| Formula | Symmetry | Theory | Volume [Å³ per atom] | measured |
|---|---|---|---|---|
| Sc2Zr6SO | Fm-3m | r2SCAN | 21.0 | - |
| Zr4Al | I4/m | PBEsol | 20.9 | - |
| Ga₈Ag₃CuV₂Zr₂ | Fmm2 | MACE-MPA-0 (machine-learned potential) | 16.9 | - |
| Pd₂YGe₂ | I4/mmm | r²SCAN+SOC | 18.2 | - |
| Nb3Mo2CrC2N4 | Cm | PET-OMat-S (machine-learned potential) | 10.6 | - |
| InAl3As2P2 | Pmm2 | PET-OMat-S (machine-learned potential) | 23.4 | - |
| AlGa4P2As3 | Cm | PET-OMAD-S+D3(BJ) (machine-learned potential) | 21.0 | - |
| TeSeO4 | Ima2 | PBEsol | 15.3 | TeSeO4 (P1): volume = 15.14 Å³/atom (diffraction) |
| ZnPb₃SSe₃ | Amm2 | HSE06 | 28.1 | - |
| Ga3Al2Sb5 | C2 | PET-MAD-S 1.6+D3(BJ) (machine-learned potential) | 28.7 | - |
| ZnSrBaP₂ | Cmc2₁ | PBEsol | 25.9 | - |
| Sn₄Tl₄Ca₄LiNa₃ | P4̄3m | PET-MAD-S 1.6 (machine-learned potential) | 26.9 | - |